HSE06@PBE predicts that AlB₅N₆ (No. 189) (uniaxially strained by -4.5% along [11̄00], zero transverse strain) has a computed energy band gap of 5.12 eV.

GGA-PBE gives beta-Sn₃N₄ (-3% (0001) biaxial strain) an atomic volume of 16.4 Å³/atom.

GGA-PBE predicts that MgZn₅O₆ (No. 157) has a lattice constant a of 5.694 angstrom, a unit cell dimension c of 5.285 angstrom, a density ρ of 5.005 g/cm³ and an average nearest-neighbor distance of 1.996 angstrom.

GGA-PBE predicts that LiZnSb (No. 129) (+1% (100) biaxial strain) has an atomic volume of 21.3 Å³/atom.

r²SCAN gives rock-salt TiC (Fm-3m) an atomic volume of 10.2 Å³/atom. In the lab, it shows a volume of 10.13 Å³/atom (diffraction).

GGA-PBE predicts that hexagonal tungsten bronze NaW₃O₉ (No. 191) has an atomic volume of 14.2 Å³/atom.

DFT-LDA predicts that Au₂InSn (No. 99) (under an applied pressure of 4 GPa) has a computed energy band gap of 0.00 eV.

GGA-PBE predicts that Mg₂STe (No. 156) (+1.2% (112̄0) biaxial strain) (remark: without LO-TO splitting) has an ω_max(Γ) of 327 1/cm.

PET-MAD-S 1.6 (machine-learned potential) predicts that K₂TaNbO₆ (No. 99) (+0.75% uniaxial deformation along [100]) has an E_strained − E_unstrained of 0.672 meV per atom and a tension-positive uniaxial stress of 2.204 GPa.

GGA-PBE gives Fe (No. 139) a density of states within about 0.4 eV of the Fermi energy of 1.265 states/eV per atom and a maximum spin magnetic moment on a single atom of 1.587 μB. Experimentally, Fe (γ, Fm-3m) has an ordered moment of 0.7 μB (for Fe, neutron diffraction).

PBE+D3(BJ) gives wurtzite ZnSe (No. 186) an atomic volume of 22.7 Å³/atom. Measurements on it find a volume of 22.39 Å³/atom (diffraction).

r²SCAN gives rock-salt AgCl (No. 225) (+3% uniaxial deformation along [001]) a softest optical mode frequency at q = 0 (negative if unstable) of 77.49 1/cm and an average high-frequency dielectric constant of 4.489. Experiment gives unstrained AgCl (Fm-3m) an electronic permittivity of 4 (square of refractive index).

PBE+D3(BJ) gives rhombohedral BiAlO3 (R3c) a ΔE_f of -2.15 eV/atom.

DFT-LDA predicts that Ti₄CdSnC₂ (No. 187) (+2.4% (0001) biaxial strain) has a lattice constant a of 3.151 angstrom, a unit cell dimension c of 13.60 angstrom, a density ρ of 6.339 g/cm³, an average nearest-neighbor distance of 2.324 angstrom, a d_min(Sn–first shell) of 2.912 angstrom and a maximum distance from Sn to its first-shell neighbors of 3.151 angstrom.

GGA-PBEsol predicts that GeZrTi₂O₈ (No. 115) has a computed energy band gap of 1.82 eV.

GGA-PBE gives Tl2Ba2CuO6 (Cmce) (-0.8% biaxial strain in the (001) plane) (remark: doubtful) an ε_zz (z normal to the (001) plane) of 0.674 %.

GGA-PBE predicts that a sheet of PbSe has an average in-plane Young's modulus Y_2D of 47.72 N/m.

GGA-PBE predicts that LaNi₄Cu (No. 187) has a density of states within about 0.2 eV of the Fermi energy of 1.028 states/eV per atom and a spin polarization near the Fermi level of -34.08 %.

GGA-PBE predicts that Sr₃CaSe₄ (No. 65) has a maximum distance from Se to its first-shell neighbors of 3.164 angstrom.

MS2 predicts that HfNbCr₂Mo₄ (No. 123) (remark: doubtful: the average over energy may be far from the value at the Fermi level itself, and can even change the other way) has a density of states within about 0.2 eV of the Fermi energy of 0.704 states/eV per atom.

LAK gives MgZn3S4 (Pm) a computed energy band gap of 3.43 eV. Experiment gives Zn0.75Mg0.25S (alloy, P63mc) a band gap of 3.95 eV (film, 300 K, optical transmission).

GW (G0W0 from PBE) predicts that WMoS3Se (P3m1) (-0.75% biaxial strain in the (0001) plane) (remark: doubtful) has a computed energy band gap of 1.19 eV.

optB86b-vdW predicts that Ru₂GeSi (No. 4) (-0.75% uniaxial deformation along [010]) (remark: doubtful: the gap is so narrow that the bands may be crossed or inverted) has a computed energy band gap of 0.13 eV. Experimentally, unstrained RuSi0.5Ge0.5 (alloy, P213) has a band gap of 0.2 eV (electrical transport).

rSCAN gives KBiRu₂O₆ (No. 44) (-3% uniaxial deformation along [001]) a net magnetic moment μ of 0.40 μ_B/atom.

r²SCAN gives Ga₂PAs (No. 156) (ordering with P3m1 symmetry, 17% of pairs unlike) a ΔE_f of -0.48 eV/atom.

GGA-PBEsol predicts that Ge₇Si (No. 156) (-2.25% uniaxial deformation along [112̄0]) has a lattice constant a of 3.986 angstrom, a unit cell dimension c of 13.12 angstrom, a density ρ of 5.008 g/cm³, an average nearest-neighbor distance of 2.425 angstrom, a d_min(Ge–first shell) of 2.410 angstrom and a maximum distance from Ge to its first-shell neighbors of 2.470 angstrom.

GGA-PBEsol gives Mn3CuN (P-4m2) a net magnetic moment μ of 0.00 μ_B/atom.

PBEsol+D3 predicts that B3 AlAs (+2.25% biaxial (001) strain at constant perpendicular cell length) has a computed lowest direct band-gap energy E_dir of 1.586 eV. In experiments on unstrained AlAs (zincblende, F-43m), the smallest direct gap is 3.14 eV (300 K, transmission).

GGA-PBEsol predicts that CdZn₂S₂Se (No. 156) (+1.2% (0001) biaxial strain) has a lattice constant a of 3.979 angstrom, a unit cell dimension c of 9.768 angstrom, a density ρ of 4.788 g/cm³, an average nearest-neighbor distance of 2.396 angstrom, a d_min(S–first shell) of 2.325 angstrom and a maximum distance from S to its first-shell neighbors of 2.507 angstrom.

GGA-PBE predicts that BaTiTe₂H₂ (No. 25) (+1.5% (100) biaxial strain) has an E_strained − E_unstrained of 3.516 meV per atom and an avg. in-plane stress (+ = tension) of 1.855 GPa.

GGA-PBEsol gives HfTi3N2 (Amm2) (-0.5% biaxial strain in the (010) plane) a lattice constant a of 3.050 angstrom, a b lattice parameter of 6.968 angstrom, a unit cell dimension c of 7.174 angstrom, a density ρ of 7.626 g/cm³, an average nearest-neighbor distance of 2.081 angstrom and a d_min(N–first shell) of 2.058 angstrom.

PW91 predicts that MnWF6 (R-3) (-0.8% biaxial strain in the (0001) plane) has a density of states within about 0.2 eV of the Fermi energy of 0.842 states/eV per atom, a spin polarization near the Fermi level of -100 % and a maximum spin magnetic moment on a single atom of 4.564 μB.